Calculated properties

We ran GGA-PBEsol on Cs2HgBiF6 [Fm-3m, cubic] and found that its mass density is 5.990 g/cc, its average nearest-neighbor distance is 2.501 angstrom, its cell length a is 9.566 angstrom and its average of the 12 shortest interatomic distances from the Cs site is 3.385 angstrom.

We ran GGA-PBE on Ba3Mn4Ge16 [I4/mmm, tetragonal] and found that its maximum spin magnetic moment on a single atom is 2.310 μB.

When stishovite (SiO2) [P4_2/mnm, tetragonal] is calculated with SevenNet-0 (machine-learned potential), the ΔH_f is -2.65 eV per atom. In the lab, SiO2 (P42/mnm) shows a formation enthalpy of -874.4 kJ/mol (stishovite, 298 K).

We ran optB88-vdW on GaF3 [R-3c, rhombohedral] and found that its orientationally averaged effective hole mass (harmonic average) is 3.528 mₑ, its Voigt–Reuss–Hill shear modulus is 48.29 GPa, its modulus of elasticity (Hill average) is 115.4 GPa, its elastic tensor component C11 is 111.3 GPa and its elastic tensor component C12 is 8.65 GPa.

When SiGe [P6_3/mmc, hexagonal] is calculated with DFT-LDA, the electronic DOS in a window of about ±0.2 eV centered on the Fermi energy is 0.355 states/eV per atom, the average Fermi velocity is 11.28 10⁵ m/s, the Voigt–Reuss–Hill shear modulus is 32.09 GPa, the modulus of elasticity (Hill average) is 85.45 GPa and the energy relative to the P-3m1 phase is 322.4 meV/atom.

When Ni3Sn2Bi2 [Cm, monoclinic] is calculated with MACE-MPA-0 (machine-learned potential) (remark: without LO-TO splitting), the highest Γ-point phonon frequency is 192 cm⁻¹.

We ran revPBE on WMo2Ni2 [C2/m, monoclinic] (+2% strain applied along the [100] axis) and found that its electronic DOS in a window of about ±0.2 eV centered on the Fermi energy is 0.751 states/eV per atom.

When Co4Ni4Si3Ge [Pm, monoclinic] (+1% strain applied along the [010] axis) is calculated with GFN1-xTB (tight binding), the V/N is 11.3 Å3/atom.

We ran HSE on MgTiO3 [P4mm, tetragonal] (under 5 GPa pressure) and found that its calculated bandgap is 4.63 eV. Measurements on MgTiO3 (R-3) at ambient pressure find a band gap of 3.7 eV (298 K).

We ran GGA-PBE on Fe2Pt3 [I4/mmm, tetragonal] (lattice parameters set to Fe2Ni3 values) and found that its electronic DOS in a window of about ±0.2 eV centered on the Fermi energy is 0.988 states/eV per atom and its maximum spin magnetic moment on a single atom is 2.256 μB.

When TiW2Si2C5 [R3m, rhombohedral] is calculated with vdW-DF2, the ΔH_f is -0.03 eV per atom.

When MnPtNiGa [F-43m, cubic] is calculated with GGA-PBEsol, the calculated bandgap is 0.00 eV.

When In2GaAlN4 [P3m1] (at 12 GPa) is calculated with HSE06@PBE, the calculated min. direct gap is 1.845 eV.

When InAl5PAs5 [Cm, monoclinic] is calculated with GFN1-xTB (tight binding), the bulk modulus is 62 GPa.

When La2LuCr3O9 [P6_3cm, hexagonal] is calculated with PBE+U, the ΔH_f is -3.00 eV per atom.

When 1T-HfS2 (under biaxial strain of -1.2% in the (0001) plane) is calculated with PBE+D3(BJ), the E_strain is 3.585 meV/atom and the average in-plane stress (σ_xx + σ_yy)/2 (tensile > 0) is -2.149 GPa.

We ran GGA-PBEsol on AgLi2F3 [Immm, orthorhombic] (under 4.5 GPa pressure) and found that its cell length a is 2.843 angstrom, its cell length b is 4.583 angstrom, its c lattice constant is 9.349 angstrom, its mass density is 4.872 g/cc, its average nearest-neighbor distance is 1.967 angstrom and its average of the 8 shortest interatomic distances from the Ag site is 2.486 angstrom.

When RbCoZrF7 [Cmcm] is calculated with PBE+U, the V/N is 15.0 Å3/atom.

When HfSiO4 [P2, monoclinic] is calculated with GGA-PBE, the average of the 4 shortest interatomic distances from the Hf site is 1.944 angstrom.

We ran DFT-LDA on HfTi3Si4 [Pmmm, orthorhombic] (remark: doubtful: it includes the strain energy of another functional's geometry) and found that its ΔH_f is -0.60 eV per atom.

We ran DFT-LDA on AlGaMgS4 [R3m, rhombohedral] and found that its V/N is 19.5 Å3/atom.

When Co3PtSi4 [R3, rhombohedral] is calculated with MACE-MPA-0 (machine-learned potential), the Voigt–Reuss–Hill shear modulus is 78.89 GPa, the modulus of elasticity (Hill average) is 212.3 GPa, the elastic tensor component C11 is 337.7 GPa, the elastic tensor component C12 is 174.7 GPa, the elastic tensor component C13 is 166.7 GPa and the elastic tensor component C33 is 368.4 GPa.

We ran GFN1-xTB (tight binding) on 3R-MoS2 [R3m] (+3.6% uniaxial strain along [11-20]) (remark: doubtful: it relaxed to a cell whose proportions differ from the given one's by over 8%) and found that its E_strain is 8.898 meV/atom and its longitudinal stress in uniaxial tension (+) or compression (−) is 4.304 GPa.

When KIn2CSb [P4mm] (+1.5% biaxial strain in the (001) plane) is calculated with r²SCAN, the cell length a is 4.673 angstrom, the c lattice constant is 6.534 angstrom, the mass density is 4.685 g/cc, the average nearest-neighbor distance is 2.607 angstrom, the shortest In–X distance (X in the first shell) is 2.364 angstrom and the longest In bond length in the first coordination shell is 2.364 angstrom.

We ran GGA-PBEsol on ZrVO4 [Pmc21] and found that its ΔH_f is -2.80 eV per atom.

When rock salt TlBr is calculated with AM05, the V/N is 37.0 Å3/atom. Experiment gives TlBr (Pm-3m) a volume of 31.52 Å³/atom (diffraction).

We ran GGA-PBEsol on Au2CoSn [Fm-3m, cubic] (remark: not the ground state) and found that its mass density is 14.25 g/cc, its average nearest-neighbor distance is 2.786 angstrom, its cell length a is 6.435 angstrom and its average of the 8 shortest interatomic distances from the Co site is 2.786 angstrom.

We ran r²SCAN on K2LiOs2O6 [R-3, rhombohedral] and found that its maximum spin magnetic moment on a single atom is 0.437 μB.

When CaMg2Bi2 [P-3m1, trigonal] (+3% strain applied along the [0001] axis) is calculated with r²SCAN, the avg. transverse strain ε_T is -0.529 %.

We ran PBEsol+D3(BJ) on Li2Au3Cl6 [C2/m, monoclinic] (under 3 GPa pressure) (remark: doubtful) and found that its electronic DOS in a window of about ±0.4 eV centered on the Fermi energy is 0.350 states/eV per atom.

When Ca2Sb [I4/mmm, tetragonal] is calculated with r²SCAN, the Voigt–Reuss–Hill shear modulus is 29.36 GPa, the modulus of elasticity (Hill average) is 69.92 GPa, the elastic tensor component C11 is 68.64 GPa, the elastic tensor component C12 is 16.65 GPa, the elastic tensor component C13 is 18.86 GPa and the elastic tensor component C33 is 97.92 GPa.

We ran rev-vdW-DF2 on Fe2SSe [P4mm, tetragonal] and found that its V/N is 17.0 Å3/atom.